* A15 V3Si (space group Pm-3n): DFT-PBEsol mass per unit volume 5.924 g/cm³, mean nearest-neighbor separation 2.401 Å, length of lattice vector a 4.664 Å, mean distance between the vanadium site and the 14 closest atoms 2.710 Å; vs observed: density = 5.67 g/cm³ (A15, fast-neutron irradiated, hydrostatic weighing), a = 4.71 Å